Calculated properties

| Compound | Symmetry | System | Functional | Remark | net spin moment [μ_B/atom] | measured |
|---|---|---|---|---|---|---|
| Heusler TiCo2Al | - | (110)-oriented surface, 8.1 Å film | PBEsol | - | 0.00 | - |
| V4SiSe8 | F-43m | (001) surface, 14.9 Å film | r2SCAN | - | 0.52 | - |
| alpha-Sr2CrO4 | - | - | r2SCAN | - | 0.29 | - |
| triclinic Cu3Nb2O8 | P-1, no. 2 | (001)-oriented surface, 5.8 Å film | r2SCAN | not the ground state | 0.23 | - |
| rhombohedral In2MnMoO6 | R3, no. 146 | - | OFR2 | - | 0.70 | - |
| rhombohedral lanthanum cobalt manganite | - | (11-20)-oriented surface, 10.9 Å film | r2SCAN+rVV10 | - | 0.60 | - |
| Ta6Fe7 | R-3m | - | PBEsol | - | 0.61 | - |
| monoclinic K2IrCl2Br4 | C2/m, no. 12 | (001)-oriented surface, 11.7 Å film | HSE06 | - | 0.11 | - |
| tetragonal vanadium dioxide (VO2) | I4_1/amd, no. 141 | - | r2SCAN | - | 0.33 | - |
| CrCoB | Fmmm | (110) surface, 3.5 Å film | PBEsol | doubtful | 0.32 | - |
| tetragonal Hf8FeCoZn2 | I4/mmm, no. 139 | - | HSE06 | - | 0.13 | - |
| tetragonal CoPd3 | P4/mmm, no. 123 | - | PBEsol | - | 0.72 | CoPd3 (alloy, Fm-3m): saturation moment per atom 0.85 μB (magnetic induction) |
| cubic CoNiZn2 | Fm-3m, no. 225 | (110)-oriented surface, 4.0 Å film | rVV10+SOC | - | 0.25 | - |
| LaCo2AsN | Cmcm | - | PBEsol | - | 0.29 | - |
| tetragonal Cr5Al | P4/mmm, no. 123 | (110)-oriented surface, 6.1 Å film | PBEsol | doubtful | 0.44 | - |
| rhombohedral Li2RuBr6 | R-3, no. 148 | - | r2SCAN+rVV10 | - | 0.22 | - |